Simulation summary

Task: estimate the DFT-PBEsol result for LaSc3GaN5 [R3m, No. 160].
Answer: cell volume per atom 12.0 Å3/atom

Q: What does r2SCAN+D3(BJ) give for Hf2V3Pt [R-3m, No. 166] (uniaxial strain ε = -0.75% along [0001])?
A: The cell volume per atom is 16.0 Å3/atom.

Q: What does N12 give for ZnIn2Te2Se2 [C2, No. 5]?
A: The cell volume per atom is 30.5 Å3/atom.

Q: What does DFT-HSE06 give for SrPtO3 [P63mc, No. 186]?
A: The cell volume per atom is 14.7 Å3/atom.

Q: What does SG4 give for Nb?
A: The cell volume per atom is 17.5 Å3/atom.
In the lab, it shows a volume of 18.07 Å³/atom (diffraction).

Q: What does DFT-HSE06 give for TiNbAl2 [P4/mmm, No. 123]?
A: The cell volume per atom is 16.2 Å3/atom.

Task: estimate the DFT (LDA) result for Be3As2 [P63/mmc, No. 194].
Answer: cell volume per atom 14.7 Å3/atom

Task: estimate the rSCAN result for Zr3In [P63/mmc].
Answer: cell volume per atom 22.4 Å3/atom
When Zr3In (Pm-3m) is measured, the volume is 22.18 Å³/atom (diffraction).

Q: What does TM give for Mg2Cd2STe3 [Cm, No. 8] (under 0.5 GPa)?
A: The cell volume per atom is 30.5 Å3/atom.

Task: estimate the DFT-r2SCAN result for RuSe2 [P42/mnm, No. 136].
Answer: cell volume per atom 20.3 Å3/atom
When RuSe2 (Pa-3) is measured, the volume is 17.41 Å³/atom (diffraction).

Q: What does DFT (LDA) give for Mo2CrS2Se4 [P3m1, No. 156] (under biaxial strain of -3% in the (0001) plane) (remark: not the ground state; doubtful)?
A: The cell volume per atom is 17.7 Å3/atom.

Task: estimate the DFT-r2SCAN result for AlNbO4 [P2/c].
Answer: cell volume per atom 10.0 Å3/atom

Task: estimate the DFT-PBEsol result for Si3C [P-4m2, No. 115] (under biaxial strain of +1.6% in the (001) plane).
Answer: cell volume per atom 14.8 Å3/atom

Q: What does HSE06+D3(BJ) give for NbSSe [P3m1, No. 156]?
A: The cell volume per atom is 19.4 Å3/atom.

Task: estimate the PET-OMAD-S (machine-learned potential) result for W2GeSi3 [P4/mmm, No. 123].
Answer: cell volume per atom 13.8 Å3/atom

Task: estimate the rVV10 result for AgAsCO [P21/m].
Answer: cell volume per atom 21.3 Å3/atom

Task: estimate the optB88-vdW result for ZrHfRu2 [P4/mmm].
Answer: cell volume per atom 17.1 Å3/atom

Q: What does DFT-PBEsol give for Sn2Si3 [R3m]?
A: The cell volume per atom is 25.5 Å3/atom.

Q: What does DFT-r2SCAN give for Ge3Si [Pmma, No. 51] (under biaxial strain of -3% in the (010) plane)?
A: The cell volume per atom is 21.0 Å3/atom.

Task: estimate the HISS+SOC result for LaHf2Al4 [I4/mmm, No. 139].
Answer: cell volume per atom 21.2 Å3/atom

Q: What does DFT-HSE06 give for CdHgZn2Se4 [I-4, No. 82]?
A: The cell volume per atom is 26.0 Å3/atom.

Task: estimate the r2SCAN+SOC result for A15 V3Sn [Pm-3n] (+1% biaxial strain in the (001) plane).
Answer: cell volume per atom 15.2 Å3/atom
Experiment gives unstrained V3Sn (Pm-3n) a volume of 15.35 Å³/atom (diffraction).

Task: estimate the HISS result for Ga3AlPN3 [Pm, No. 6] (uniaxial strain ε = +1.6% along [100]).
Answer: cell volume per atom 13.0 Å3/atom

Task: estimate the DFT-PBEsol result for BaGeAs2O8 [C2/m, No. 12] (under biaxial strain of -1% in the (001) plane).
Answer: cell volume per atom 13.7 Å3/atom